CsB7O10(OH)2 (C2/c): calculated and measured properties

Volume: measured: 11.70 Å³/atom (296 K, diffraction) | calculated: DFT-r2SCAN 11.76 Å³/atom